First-principles data

With HSE06 hybrid DFT, we obtain for InBiFe2O6 [R3] a computed bandgap of 2.73 eV.

Calculations on delta′-Ti2N [I41/amd] ((100) in-plane biaxial strain of -1%) with DFT (PBE) yield a V/N of 12.6 Å^3/atom. Measurements on unstrained Ti2N (I41/amd) find a volume of 12.58 Å³/atom (diffraction).

With DFT (PBE), we obtain for Pb2HfTiO6 [P4mm] (external pressure of 20 GPa) a ΔV/V of -11.55 %.

With rVV10, we obtain for 2H-MoTe2 a lowest zone-center optical phonon frequency (negative if imaginary) of 23.45 1/cm.

With DFT (PBE), we obtain for YVSe4 [Cmc21] (external pressure of 1.5 GPa) a V/N of 23.3 Å^3/atom.

With PBE0@PBE, we obtain for wurtzite CdTe [P63mc] (remark: doubtful: differences from other cells or methods may come from unequal k-meshes, smearings or other settings) a computed bandgap of 1.99 eV. As measured, CdTe (P63mc) has a band gap of 1.47 eV (film, UV-Vis absorption).

With AM05, we obtain for InTe3 [R3m] a DOS within ~0.2 eV of EF of 0.659 states/eV per atom and a mean Fermi velocity ⟨vF⟩ of 5.399 10⁵ m/s.

Calculations on ZrTi2MoSi8 [C222] (-2.4% strain applied along the [001] axis) with DFT (PBE) yield a lattice parameter a of 8.391 Å, a lattice constant b of 8.720 Å, a unit-cell parameter c of 4.726 Å, a ρ of 4.875 g/cc, an average nearest-neighbor distance of 2.548 Å and a minimum first-shell distance around Zr of 2.654 Å.

Calculations on diamond-cubic Ge [Fd-3m] with GFN1-xTB (tight binding) yield a V/N of 24.4 Å^3/atom. In experiments on it, the volume is 22.63 Å³/atom (diffraction).

With HSE06@PBE, we obtain for Ge3Si3N8 [Pm] (-2.25% strain applied along the [010] axis) a computed Eg^dir of 4.928 eV.

Calculations on NaSr2MnAs3 [Cm] with DFT (PBE) yield an enthalpy of formation of -0.74 eV/atom.

Calculations on TiO2 [P6222] (+2% biaxial strain in the (10-10) plane) with Buckingham (force field) yield a ΔE vs. the undeformed cell of 3.184 meV/atom and an average in-plane normal stress (+ tensile, − compressive) of 1.228 GPa.

Calculations on SrLaInO4 [I4mm] with r2SCAN meta-GGA yield a hole eff. mass (directional harmonic avg.) of 0.715 mₑ.

Calculations on HfZr3Se8 [Cmmm] with r2SCAN meta-GGA (remark: doubtful: the cells may differ in a second way, such as a distortion that only some of them made, so their differences needn't come from the stated change) yield a lattice parameter a of 9.716 Å and a unit-cell parameter c of 4.408 Å.

Calculations on Co2ZrSi2 [I4/mmm] with MS2 yield a DOS within ~0.2 eV of EF of 0.395 states/eV per atom.

With DFT (PBEsol), we obtain for Pb4SSeTe2 [Pmm2] ((010) in-plane biaxial strain of +0.8%) a V/N of 30.6 Å^3/atom.

Calculations on SnHgS2 [R3m] (using the PbHgS2 cell parameters) with rev-vdW-DF2 yield an average nearest-neighbor distance of 2.629 Å and a mean bond length between the Sn site and its 3 nearest neighbours of 2.753 Å.

With DFT-LDA, we obtain for Mn6GaPdN2 [Fm-3m] an enthalpy of formation of -0.42 eV/atom.

Calculations on Ge5SiN8 [I-4] ((001) in-plane biaxial strain of -1.2%) with DFT (PBEsol) yield a lattice strain perpendicular to the (001) planes of 1.388 %.

With r2SCAN+rVV10, we obtain for HfTaC2 [P4/mmm] a DOS within ~0.2 eV of EF of 0.249 states/eV per atom and a mean Fermi velocity ⟨vF⟩ of 8.619 10⁵ m/s.

With GLLB-SC, we obtain for NaCO2 [P21/c] (+1% uniaxial strain along [010]) (remark: doubtful: the differences between the cells may be largely numerical noise or rounding) an electron band mass of 3.71 mₑ.

With r2SCAN+D3(BJ), we obtain for Hf2ZrTiO8 [C222] (biaxially strained by +3.6% in the (001) plane, cell otherwise fixed) (remark: doubtful) a hole eff. mass (directional harmonic avg.) of 2.364 mₑ.

With DFT (PBEsol), we obtain for KLaRu2O6 [Amm2] a distance from Ru to its farthest first-shell neighbor of 2.056 Å.

Calculations on Mg3ZnO4 [R-3m] with HSE03 yield a computed Eg^dir of 4.959 eV.